Calculated properties

rhombohedral ordered In0.5Al0.5Sb [R3m]
functional: PET-MAD-S 1.6 (machine-learned potential)
volume per atom: 32.1 A^3/atom

rocksalt sodium fluoride
functional: GW (G0W0@LDA)
computed E_g: 10.73 eV
experiment: band gap 11.5 eV (approximate)

trigonal In3P2As [P3m1]
functional: GGA-PBE
volume per atom: 27.5 A^3/atom

monoclinic RuCo2NiSi8 [P2/m]
functional: PET-OMat-S (machine-learned potential)
volume per atom: 13.6 A^3/atom

tetragonal NaLaPb2O6 [I-42m]
functional: GGA-PBE
volume per atom: 15.0 A^3/atom

zincblende gallium nitride [F-43m], +0.5% uniaxial strain parallel to [111]
functional: GGA-PBEsol
minimum optical phonon frequency ω_min at the Γ point (imaginary modes negative): 529.6 cm⁻¹

matlockite-type SrFCl, uniaxially strained by +3% along [100], zero transverse strain
functional: DFT-LDA
electron effective mass: 0.56 m0

orthorhombic FeCoPtNi [Pmmm], +1.6% uniaxial strain parallel to [001]
functional: rSCAN
net magnetization: 1.48 μ_B/atom
experiment: unstrained Fe0.25Co0.25Ni0.25Pt0.25 (alloy, Fm-3m): saturation moment per atom 1.464 μB (magnetization isotherm at 50 K)

Mn2AlBi [Pmn21]
functional: GGA-PBE
formation energy from the elements: 0.20 eV per atom

monoclinic Ti3SnO8 [C2/m], (001) in-plane biaxial strain of -1.2%
functional: GGA-PBE
electron effective mass: 0.74 m0

monoclinic YScAlN3 [C2/m]
functional: GGA-PBEsol
remark: doubtful: the gap is so narrow that the bands may be inverted
m_h* (harmonic average over directions): 0.353 m0

La3Au4 [R-3]
functional: SevenNet-0 (machine-learned potential)
elastic stiffness coefficient c44: 16.16 GPa
Poisson's ratio ν_H in the Hill approximation: 0.396
polycrystalline P-wave velocity: 2.819 km/s
transverse wave speed c_T in a polycrystalline solid: 1.171 km/s
Debye temperature Θ_D from the average sound velocity: 132.9 K

monoclinic Co2Ag3Al [P2/m]
functional: PET-OMat-S (machine-learned potential)
bulk modulus: 107 GPa

orthorhombic ordered Mg0.25Cd0.75Se [Amm2], +1.5% uniaxial strain parallel to [100]
functional: GGA-PBE
lattice parameter a: 4.421 Å
b-axis length: 8.702 Å
cell length c: 12.15 Å
crystal density: 4.812 g/cm3
average nearest-neighbour interatomic distance: 2.646 Å
minimum distance from Cd to its nearest neighbors: 2.678 Å

alpha-silicon nitride, (0001) in-plane biaxial strain of -1.5%
functional: GFN1-xTB (tight binding)
computed lowest direct bandgap: 5.039 eV
experiment: unstrained Si3N4 (P31c): optical gap 5.6 eV (powder, diffuse reflectance edge)

Cs2SiCl2F4 [I4/mmm], +1% biaxial strain in the (110) plane
functional: GGA-PBEsol
computed E_g: 5.41 eV